{"compound": "spinel CuRh2S4", "space_group": "Fd-3m", "method": "r²SCANh", "volume [Å³ per atom]": 16.7, "lab value": "volume = 16.76 Å³/atom (diffraction)"}
{"compound": "holmium manganite (HoMnO₃)", "space_group": "No. 185", "method": "revTPSS", "energy of formation [eV per atom]": -2.72}
{"compound": "Nd₄InSbS₉", "space_group": "No. 96", "method": "r²SCAN0", "energy of formation [eV per atom]": -1.91}
{"compound": "Ba₂B₁₀O₁₇", "space_group": "No. 2", "method": "LAK", "calculated least direct gap [eV]": 6.51}
{"compound": "orthoferrite SmFeO3", "space_group": "Pnma", "system": "on the r2SCAN+U structure", "method": "HISS", "remark": "4f levels left out", "calculated band gap [eV]": 4.60, "lab value": "optical gap = 2.06 eV"}
{"compound": "Pb₇O₄(BO₃)Br₃", "space_group": "No. 15", "method": "BEEF-vdW", "remark": "it relaxed far from the starting structure", "lattice constant a [Å]": 17.109, "lattice constant b [Å]": 9.122, "lattice constant c [Å]": 22.199, "cell angle β [degrees]": 98.04}
{"compound": "CeSn3", "space_group": "Pm-3m", "method": "HSEsol", "volume [Å³ per atom]": 25.9, "lab value": "volume = 26.14 Å³/atom (diffraction)"}
{"compound": "Co3O4", "space_group": "Fd-3m", "method": "AM05", "remark": "without LO-TO splitting", "top optical phonon [cm⁻¹]": 629, "lab value": "highest zone-centre phonon = 689.6 cm⁻¹ (polycrystal, 295 K, Raman)"}
{"compound": "dolomite (calcium magnesium carbonate)", "method": "rVV10", "elastic constant C33 [GPa]": 113, "elastic constant C44 [GPa]": 42.0, "elastic constant C66 [GPa]": 67.4, "lab value": "C33 = 112.8 GPa (ultrasonic), C44 = 40.5 GPa (Brillouin scattering)"}
{"compound": "phenakite-type lithium tetrafluoroberyllate", "method": "hybrid DFT (HSE06)", "calculated least direct gap [eV]": 9.96}
{"compound": "chalcostibite copper antimony disulfide", "method": "DFT (r2SCAN)", "remark": "the highest of several in any direction", "LO phonon at Γ [cm⁻¹]": 346}
{"compound": "scandium trifluoride (ScF₃)", "space_group": "No. 221", "method": "r²SCANh", "remark": "of the electrons alone, at long wavelengths", "refractive index": 1.43, "birefringence": 0.000, "lab value": "refractive index = 1.401 (at 589 nm)"}
{"compound": "Rb₂Zn₃(SeO₃)₄", "space_group": "No. 14", "system": "single point on the r2SCAN geometry", "method": "LC-ωPBE", "calculated band gap [eV]": 11.07}
{"compound": "rutile titania", "method": "rVV10", "isotropic shear modulus [GPa]": 106, "isotropic Young's modulus [GPa]": 272, "isotropic Poisson's ratio": 0.286, "elastic constant C11 [GPa]": 260, "elastic constant C12 [GPa]": 184, "elastic constant C13 [GPa]": 148, "lab value": "shear modulus = 113.6 GPa (rutile, 298 K), Young's modulus = 290 GPa (rutile), Poisson's ratio = 0.278 (rutile), C11 = 273 GPa (rutile, single crystal, 293 K), C12 = 178 GPa (rutile, single crystal, 298 K, adiabatic), C13 = 149 GPa (rutile, single crystal, 293 K)"}
{"compound": "orthorhombic beryllium silicon nitride", "space_group": "No. 33", "method": "DFT (r2SCAN)", "energy of formation [eV per atom]": -1.40}
{"compound": "MoPt", "space_group": "Pmma", "method": "HSE06+D3", "energy of formation [eV per atom]": -0.38}
{"compound": "γ-copper iodide", "space_group": "No. 216", "method": "AM05", "elastic constant C33 [GPa]": 58.6, "elastic constant C44 [GPa]": 25.2, "elastic constant C66 [GPa]": 25.2, "lab value": "C44 = 18.2 GPa (sphalerite)"}
{"compound": "NaCl-type yttrium monosulfide", "method": "DFT (r2SCAN)", "cohesive energy [eV per atom]": 5.80}
{"compound": "monoclinic MoO2", "space_group": "P21/c", "method": "r²SCANh", "remark": "in its own antiferromagnetic order", "net moment [μB per atom]": 0.00}
{"compound": "alpha-VIr", "space_group": "Cmmm", "method": "DFT-PBE", "spin moment of V [μB]": 0.00}
{"compound": "omega-tungsten diboride", "method": "MS2", "energy of formation [eV per atom]": -0.26}
{"compound": "rock-salt barium sulphide", "space_group": "No. 225", "method": "rVV10", "lattice constant a [Å]": 6.420, "lab value": "a = 6.385 Å (NaCl type)"}
{"compound": "KBaB₅O₉", "space_group": "No. 14", "method": "r²SCAN+D4", "lattice constant a [Å]": 6.677, "lattice constant b [Å]": 14.451, "lattice constant c [Å]": 8.408, "cell angle β [degrees]": 104.55}
{"compound": "strontium copper oxychloride (Sr₂CuO₂Cl₂)", "space_group": "No. 139", "method": "PBE0", "calculated least direct gap [eV]": 4.32}
{"compound": "holmium orthophosphate (HoPO₄)", "space_group": "No. 141", "method": "vdW-DF-cx", "energy of formation [eV per atom]": -3.16, "lab value": "formation enthalpy = -1972 kJ/mol (powder, 298.15 K, oxide-melt solution calorimetry)"}
{"compound": "zinc-blende indium(III) arsenide", "method": "HSE06+D3", "remark": "of the electrons alone, at long wavelengths", "refractive index": 3.36, "birefringence": 0.000, "lab value": "refractive index = 3.5 (at 4000 nm)"}
{"compound": "δ-tungsten carbide", "method": "OFR2", "volume [Å³ per atom]": 10.4, "lab value": "volume = 10.38 Å³/atom (300 K, diffraction)"}
{"compound": "carbon (C)", "space_group": "No. 227", "method": "MS2", "remark": "the same as without the splitting, since it has no polar mode", "highest phonon at Γ with LO-TO splitting [cm⁻¹]": 1366, "lab value": "zone-centre LO phonon = 1331 cm⁻¹ (diamond, degenerate with TO, Raman)"}
{"compound": "CsCl-type CsI", "space_group": "Pm-3m", "method": "PBE0", "electronic permittivity": 3.03, "lab value": "electronic permittivity = 3.03 (CsCl type)"}
{"compound": "chromium diantimonide (CrSb₂)", "space_group": "No. 58", "method": "SCAN", "remark": "in its own antiferromagnetic order", "net moment [μB per atom]": 0.00, "lab value": "CrSb2 (I4/mcm): saturation moment per atom = 0.4 μB (saturation moment)"}
{"compound": "ErCl3", "space_group": "C2/m", "method": "r²SCAN+D3", "lattice constant a [Å]": 6.764, "lattice constant b [Å]": 11.675, "lattice constant c [Å]": 6.366, "cell angle β [degrees]": 110.55}
{"compound": "GdAg₂", "space_group": "No. 139", "method": "DFT-PBE", "spin moment of Gd [μB]": 6.99}